Calculated properties

PdSb [Cmcm]; PBEsol; volume per atom 20.1 Å³/atom; vs experiment: PdSb (P63/mmc): volume = 20.10 Å³/atom (diffraction)
AgCNSe [Pnnm]; HSE06; strong optical absorption onset E$_{onset}$ at 10 μm⁻¹ 4.564 eV; reflectance at 589 nm 9.969 %; real refractive index (589 nm) 1.923; extinction coefficient k at 589 nm 0.000; real refractive index (193 nm) 2.036; extinction coefficient k at 193 nm 1.306
PbSr$_2$B$_3$P$_3$O$_{15}$ [C2], +2% uniaxial strain along [100]; r2SCAN; maximum first-shell B–neighbour separation r$_{max}$ 1.523 Å; avg. transverse strain ε$_T$ -0.455 %
Pb3SnHgTe5 [R3m]; LAK (remark: doubtful: it includes the strain energy of another functional's geometry); formation enthalpy -0.24 eV/atom
ZrFe$_2$PbO$_6$ [R32], on the lattice of PbAl2ZrO6; PBEsol+DMFT; largest paramagnetic-state d-shell local moment at long times 4.586 μB; largest instantaneous d-shell moment m$_{inst}$ 4.624 μB
CaSiF6 [R-3, no. 148], [0001] axis strained uniaxially by -2%; HSE06 (remark: doubtful: the pseudopotential, basis or grid may have caused an error); lattice parameter a 5.519 Å; density ρ 2.565 g/cm^3; vs experiment: unstrained CaSiF6 (R-3): a = 5.35, c = 13.583 Å (laboratory powder X-ray diffraction); unstrained CaSiF6 (phase not stated): density = 2.66 g/cm³ (291 K)
C5H5ClIAs [No. 11], at 1 gigapascals; HSE06+D3(BJ); calculated minimum direct band gap 3.149 eV
V4SnC2Se [P-6m2]; rMS-RPBEl; formation enthalpy -0.47 eV/atom
PtV [Pm-3m]; PBEsol; volume per atom 14.6 Å³/atom; vs experiment: PtV (P4/mmm): volume = 14.08 Å³/atom (diffraction)
Sc$_5$P$_4$S [I4/mmm]; r2SCAN; B$_0$ 103 GPa
CrPbF$_4$ [C2/m]; LAK; net magnetization 0.67 Bohr magnetons per atom
GdRbS$_2$ [P6$_3$/mmc]; HSE06; calculated VBM–CBM gap 3.06 eV; vs experiment: GdRbS2 (R-3m): optical gap = 3.86 eV (at room temperature, from photoluminescence excitation spectra, on an Eu-doped single crystal)
Al$_4$RhLa$_2$Ge$_2$ [I4/mmm]; HSE06; calculated VBM–CBM gap 0.00 eV
Cr2ZnGa [I4/mmm]; PBEsol (remark: doubtful); volume per atom 13.0 Å³/atom
Al$_3$InP$_3$Sb [Pmm2], +1% uniaxial strain along [001]; PBEsol; energy difference ΔE with respect to the unstrained lattice 0.478 meV per atom; uniaxial stress σ (positive in tension) 0.665 GPa
Cu$_2$RhTi [I4/mmm]; r2SCAN; formation enthalpy -0.41 eV/atom